DFT results

1. orthorhombic Cu₂MnHfS₄ (Fmm2): HISS (remark: doubtful) orientationally averaged effective hole mass (harmonic average) 1.477 m_e
2. trigonal Ba₃Pb₂Nb₄O₁₅ (P3m1): TASK (remark: doubtful) orientationally averaged effective hole mass (harmonic average) 2.168 m_e
3. trigonal Cd₃Zn₃Se₅Te (P3m1), (0001) biaxial strain, ε = -0.8%: WC orientationally averaged effective hole mass (harmonic average) 0.235 m_e
4. monoclinic AlNbO₄, uniaxial strain ∥ [010]: +1.6%, transverse dimensions constant: r²SCAN+rVV10 (remark: doubtful) orientationally averaged effective hole mass (harmonic average) 3.058 m_e
5. chalcopyrite ZnSiP2 (I-42d), +0.8% biaxial strain in the (001) plane: DFT (PBEsol) orientationally averaged effective hole mass (harmonic average) 0.264 m_e, strain energy 0.978 meV per atom, average in-plane stress (σ_xx + σ_yy)/2 (tensile > 0) 1.109 GPa; vs measured: unstrained ZnSiP2 (I-42d): hole mass 0.4 m_e (300 K, Hall effect)
6. thoreaulite (Ta₂SnO₆), under an applied pressure of 10 GPa: DFT (PBEsol) orientationally averaged effective hole mass (harmonic average) 1.044 m_e
7. La2ScGaO6 (C2/m): r²SCAN+rVV10 orientationally averaged effective hole mass (harmonic average) 1.241 m_e
8. h-BN (P6₃/mmc): rSCAN (remark: doubtful) orientationally averaged effective hole mass (harmonic average) 1.010 m_e
9. tetragonal MgAg₂SiSe₄ (I-42m): DFT (PBEsol) (remark: doubtful) orientationally averaged effective hole mass (harmonic average) 0.274 m_e
10. triclinic PF₄ (P1), with the lattice vectors of AsF₄: rev-vdW-DF2 (remark: doubtful) orientationally averaged effective hole mass (harmonic average) 5.793 m_e
11. triclinic C₄H₈N₁₀O₈ (P-1), (010) biaxial strain, ε = -0.8%: DFT-LDA (remark: doubtful) orientationally averaged effective hole mass (harmonic average) 6.411 m_e
12. tetragonal Mg₄MnSe₄Te (I-4): r²SCAN+rVV10 orientationally averaged effective hole mass (harmonic average) 0.544 m_e, largest on-site spin moment 4.460 μB
13. ZnN6 (C2), -3% biaxial strain in the (001) plane: optPBE-vdW orientationally averaged effective hole mass (harmonic average) 1.732 m_e
14. tetragonal NaCu₂VS₄ (P-42m): DFT (PBEsol) (remark: doubtful) orientationally averaged effective hole mass (harmonic average) 0.792 m_e
15. KIrTe2 (P-3m1): mBJ orientationally averaged effective hole mass (harmonic average) 1.384 m_e
16. Cu2CdGeS4 (P1): DFT (PBEsol) (remark: doubtful: the gap is so narrow that the bands may be inverted) orientationally averaged effective hole mass (harmonic average) 0.203 m_e
17. C12H6S6 (C2/c): PBEsol+D3(BJ) (remark: doubtful) orientationally averaged effective hole mass (harmonic average) 2.983 m_e
18. cubic RbKZnTe (F-43m), with the lattice vectors of RbKHgTe: optB88-vdW orientationally averaged effective hole mass (harmonic average) 0.577 m_e, polycrystalline shear modulus in the Voigt-Reuss-Hill approximation 8.52 GPa, VRH Young's modulus 21.62 GPa, C11 24.80 GPa, C12 10.99 GPa
19. trigonal Ge₃Cl₂Br₄ (P-3m1), biaxially strained by +3.6% in the (0001) plane, cell otherwise fixed: r²SCAN+rVV10 orientationally averaged effective hole mass (harmonic average) 1.524 m_e, strain energy 12.32 meV per atom, average in-plane stress (σ_xx + σ_yy)/2 (tensile > 0) 1.946 GPa
20. β-CsPbBr₃, under uniaxial strain of -3% in the [001] direction: TASK orientationally averaged effective hole mass (harmonic average) 0.246 m_e; vs measured: unstrained CsPbBr3 (Pnma): hole mass 0.24 m_e (single crystal, angle-resolved photoelectron spectroscopy)
21. rhombohedral In₂PbZrO₆ (R3): r2SCAN meta-GGA orientationally averaged effective hole mass (harmonic average) 2.489 m_e, median photon energy of the optical transitions 7.037 eV
22. tetragonal Cd₄SSe₂Te (P-4m2), under uniaxial strain of +1% in the [001] direction: DFT (PBEsol) orientationally averaged effective hole mass (harmonic average) 0.137 m_e, strain energy 0.177 meV per atom, uniaxial stress (tension positive) 0.246 GPa
23. orthorhombic CaSi₂O₅ (Cmcm): r2SCAN meta-GGA (remark: doubtful) orientationally averaged effective hole mass (harmonic average) 1.591 m_e
24. tetragonal La₂Bi₄O₈BrCl (I4/mmm): DFT (PBEsol) orientationally averaged effective hole mass (harmonic average) 0.928 m_e
25. monoclinic Ag₂VPO₆ (C2/m), (100) biaxial strain, ε = +2%: GLLB-SC (remark: doubtful) orientationally averaged effective hole mass (harmonic average) 4.428 m_e
26. monoclinic Ca₅N₂SeS (Cm): GLLB-SC orientationally averaged effective hole mass (harmonic average) 0.864 m_e
27. hexagonal ScInS₂ (P6₃/mmc): MGGAC orientationally averaged effective hole mass (harmonic average) 0.330 m_e
28. Zn3P2O8 (P-1), -2.25% uniaxial strain along [010], other dimensions held: r²SCAN+D4 orientationally averaged effective hole mass (harmonic average) 1.673 m_e, strain energy 2.441 meV per atom, uniaxial stress (tension positive) -3.227 GPa
29. orthorhombic AlAsO₄ (C222₁), (001) biaxial strain, ε = -1%: r2SCAN meta-GGA orientationally averaged effective hole mass (harmonic average) 2.649 m_e, strain energy 0.727 meV per atom, average in-plane stress (σ_xx + σ_yy)/2 (tensile > 0) -0.435 GPa
30. SC16 AlAs, with the lattice vectors of GaAs: DFT (PBEsol) orientationally averaged effective hole mass (harmonic average) 0.115 m_e, polycrystalline shear modulus in the Voigt-Reuss-Hill approximation 42.44 GPa, VRH Young's modulus 106.9 GPa, C11 127.3 GPa, C12 47.48 GPa; vs measured: unstrained AlAs (F-43m): shear modulus 42.4 GPa, Young's modulus 116 GPa
31. trigonal BeCd₅Te₆ (P3m1): r2SCAN meta-GGA orientationally averaged effective hole mass (harmonic average) 0.285 m_e
32. cubic SrNiYTaO₆ (F-43m): PBEsol+SOC (remark: doubtful) orientationally averaged effective hole mass (harmonic average) 0.766 m_e